MgLaYO4 in I4mm, no. 107 / r²SCAN / density: 5.885 g/cm³ / ⟨d_NN⟩: 2.072 Å / lattice constant a: 3.828 Å / cell length c: 12.17 Å / avg. 1NN shell distance (Y site): 2.226 Å
Au3AsSe3 in R3c / GGA-PBEsol / calculated E_g: 0.4 eV
LiSbSe2 in R-3m, no. 166 / PBE+D3 / m_e*: 0.17 m_0
zincblende aluminum antimonide / r²SCAN / calculated minimum vertical band gap: 2.033 eV [observed: smallest direct gap = 2.3 eV]
Sr2CaZr2O7 in I4mm, no. 107 / PBE+U / calculated E_g: 3.1 eV
CdZnSnO4 in Pmc21 / GGA-PBEsol / heat of formation: -1.5 eV/atom
nickel phosphorus trisulfide (NiPS3) in C2/m, no. 12, +0.75% biaxial strain parallel to (001) / LDA+U / largest on-site spin moment: 1.505 μB [observed: unstrained NiPS3 (monoclinic layered honeycomb, C2/m): ordered moment = 1.05 μB (for Ni, quoted from earlier experiment)]
TaVO5 in Pmn21, no. 31 / GGA-PBE / average volume per atom: 13 A^3/atom [observed: TaVO5 (Pnma): volume = 16.19 Å³/atom (diffraction)]
WS3 in P4/nmm / PBE+D3(BJ) / average volume per atom: 28 A^3/atom
VWO5 in Pmm2, no. 25 / r²SCAN / DOS within ~0.4 eV of E_F: 0.189 states/eV per atom / spin polarization near E_F: 32.02 % / largest on-site spin moment: 0.640 μB
α-sodium hydroxide in Cmcm, no. 63, +3% biaxial strain parallel to (001) / GGA-PBEsol / m_e*: 0.47 m_0
IrCu3 in Cmmm, no. 65 / MACE-MPA-0 (machine-learned potential) / lowest Γ-point phonon frequency excluding acoustic modes (imaginary reported as negative): 76.88 cm-1